| Formula | Symmetry | Case | Functional | Remark | Result | measured |
|---|---|---|---|---|---|---|
| Ti3N | P6322, No. 182 | neutral Ti_i, 24-atom host supercell | r2SCAN | - | mean density of states in a window of roughly ±0.4 eV centred on E_F 0.734 states/eV per atom | - |
| RuCo7Si8 | R3 | neutral Co vacancy (site 2 of 3), 32-atom cell, from the pure elements | PBEsol | - | energy of formation 1.6 eV | - |
| MgAg2Cu | - | (100) surface slab, ~10 Å thick ({110} of the parent tetragonal lattice), outermost Ag replaced by Au | LDA | - | mean density of states in a window of roughly ±0.2 eV centred on E_F 0.350 states/eV per atom | - |
| rock-salt americium phosphide(001) surface | - | t_film = 11.2 Å | PBEsol | - | surface formation energy 0.9 J/m2 | - |
| SrPdGe3 | I4mm, No. 107 | neutral Xe_i, 25-atom simulation cell, with respect to the elemental phases | r2SCAN | - | energy of formation 7.7 eV | - |
| Ta2CN(11-20) surface | P-6m2, No. 187 | t_film = 4.5 Å | HSE06 | - | WF 4.1 eV | - |
| Ga4Al3N7 | Cm | Mn substituting for Al (site 2 of 3), 16.7% Mn | r2SCAN+rVV10 | - | theoretical gap between the highest occupied and lowest unoccupied levels 0.131 eV | - |
| MoTlOI4 | C2, No. 5 | - | rVV10 | not the ground state | cell volume per atom 32 Å^3/atom | - |
| Cu3Sn | - | (0001) surface slab, ~8 Å thick, outermost Sn replaced by In | PBEsol | - | ⟨d_NN⟩ 2.592 angstrom; z_max − z_min of the atomic positions 6.820 angstrom; d_NN between a substituted site and the rest of the film 2.764 angstrom | - |
| omega-tungsten diboride | - | Pd_W, 6.25% Pd-doped | BEEF-vdW | - | mean density of states in a window of roughly ±0.4 eV centred on E_F 0.270 states/eV per atom | - |
| CoPd(11-20) surface | P-6m2, No. 187 | t_film = 5.3 Å | HSE06 | doubtful: it includes the strain energy of another functional's geometry | surface formation energy 1.5 J/m2 | - |
| Ti2V2C3(010) surface | C2/m, No. 12 | t_film = 4.5 Å | HISS | - | WF 3.4 eV | - |
| rhombohedral bismuth | R-3m, No. 166 | Ge_Bi, 1 out of 32 | AM05 | doubtful: it includes the strain energy of another functional's geometry | energy of substitution 0.7 eV | - |
| HfTiS4(100) surface | P21, No. 4 | t_film = 11.6 Å | r2SCAN | - | surface formation energy 0.5 J/m2 | - |
| La2NBi | P4/nmm | (100) surface, 4.8 Å film | PBEsol | - | theoretical E_g (direct) 0.669 eV | - |
| pyrite platinum pernitride | - | Mn_Pt, 1 out of 16 | PBEsol | - | total spin moment per cell 3 μ_B; maximum atom-resolved spin moment 2.770 μ_B | - |
| TaW3S7Se | Cm, No. 8 | neutral Va_S (site 2 of 7), 24-atom host supercell | rVV10 | - | mean density of states in a window of roughly ±0.4 eV centred on E_F 0.346 states/eV per atom | - |
| YIrZn | Cmcm, No. 63 | Pd_Ir, 1 out of 12 | MACE-MPA-0 (machine-learned potential) | - | energy of substitution -0.4 eV | - |
| Sc4CP2(010) surface | Pbam, No. 55 | t_film = 15.5 Å | HSEsol | - | WF 2.7 eV | - |
| Mg2PbMnO6 | R3 | neutral Mg vacancy (site 2 of 2), 40-atom cell | r2SCAN | - | total spin moment per cell 10 μ_B; maximum atom-resolved spin moment 2.576 μ_B | - |
| In3As2Sb | Pmm2, No. 25 | neutral Va_In (site 3 of 4), 24-atom simulation cell, with respect to the elemental phases | PBEsol | - | energy of formation 2.4 eV | - |
| Al6PAs3Sb2 | P3m1, No. 156 | neutral Va_Al (site 5 of 6), 48-atom simulation cell, with respect to the elemental phases | r2SCAN | doubtful | energy of formation 3.5 eV | - |
| wurtzite-stannite Ag2ZnGeS4 | - | - | PBEsol | - | lowest optical-branch frequency at the BZ center (negative for an imaginary mode) 33.67 cm-1 | - |
| copper metasilicate (CuSiO3) | Pmma, No. 51 | - | HSE06 | not the ground state; doubtful | theoretical width of the largest electronic gap close to E_F 3.795 eV | CuSiO3 (dehydrated dioptase, R-3): band gap 3.52 eV (powder, 300 K, UV-VIS reflectance) |
| Y2CuTe | - | (010) surface slab, slab thickness of about 11 Å, indexed in the ordered cell, Te atoms nearest the surface replaced with S | PBEsol | - | ⟨d_NN⟩ 2.718 angstrom; z_max − z_min of the atomic positions 8.095 angstrom; d_NN between a substituted site and the rest of the film 2.716 angstrom | - |
| barium thiosilicate (Ba2SiS4) | Ama2, No. 40 | Al_Si, 1 out of 4 | r2SCAN | - | energy of substitution 0.8 eV | - |
| Fr4IrO4 | C2/m | - | PBE0 | not the ground state | maximum atom-resolved spin moment 1.727 μ_B | - |
| Cd2HgZnTe4 | Pm, No. 6 | neutral Hg_Te (next to 1 Cd, 1 Hg and 2 Zn), 32-atom simulation cell, with respect to the elemental phases | PBEsol | - | energy of formation 2.1 eV | - |
| IrRhAl4 | - | (010) surface slab, ~7 Å thick, indexed on the ordered crystal's axes | PBEsol+DMFT | - | largest local d moment surviving at long times in the paramagnet 0.049 μ_B; max. instantaneous d moment 1.123 μ_B; quasi-particle mass in units of the bare band mass 1.019 | - |
| ScZrZn3(001) surface | Cmcm, No. 63 | t_film = 8.5 Å | r2SCAN+D3(BJ)-ATM | - | surface formation energy 1.9 J/m2 | - |
| Ti2GaN | P63/mmc, No. 194 | Nb_Ti, 1 out of 16 | SG4 | doubtful: it includes the strain energy of another functional's geometry | energy of substitution 0.9 eV | - |
| AgBO2 | C2/c | - | HSE06 | - | theoretical E_g (direct) 3.266 eV | - |